Calculated properties

[DFT (r2SCAN)] CsCl-type ZrRu: calculated band gap = 0.00 eV
[DFT (r2SCAN)] Pd4Zn3Al (I4/mmm): calculated band gap = 0.00 eV
[hybrid DFT (HSE06)] Ca5GeSi2 (I4/mcm): calculated band gap = 0.00 eV
[r2SCAN+rVV10] CrWSe4 (P-6m2): calculated band gap = 0.00 eV
[hybrid DFT (HSE06)] CaAl2O4 (P6_322): calculated band gap = 4.83 eV
[hybrid DFT (HSE06)] NdMg2RuO6 (Pc) (remark: 4f levels left out): calculated band gap = 2.55 eV
[DD-r2SCANH with spin-orbit coupling] Ag4As2O5 (Pnna): calculated band gap = 3.48 eV
[hybrid DFT (HSE06)] C4H4N8 (P21/c): calculated band gap = 3.29 eV
[DFT (r2SCAN)] Li2B2Se5 (C2/c): calculated band gap = 1.96 eV
[DFT (r2SCAN)] oP10-CrB4: calculated band gap = 0.00 eV
[DFT (r2SCAN)] HfCr2B2 (I4/mmm): calculated band gap = 0.00 eV
[DFT (r2SCAN)] Nb6V3Ni3C2 (Imm2): calculated band gap = 0.00 eV
[G0W0 with spin-orbit coupling] Ba6Y2Al4O15 (P2/c): calculated band gap = 6.34 eV
[hybrid DFT (HSE06)] BaMn2As2 (I4/mmm): calculated band gap = 1.05 eV; vs observed: band gap = 0.86 eV (single crystal, infrared transmission)
[hybrid DFT (HSE06)] Sr5Bi2Te2Se6 (P-3m1): calculated band gap = 1.25 eV
[r2SCAN+rVV10] SrGeSe2 (Pmc2_1): calculated band gap = 0.95 eV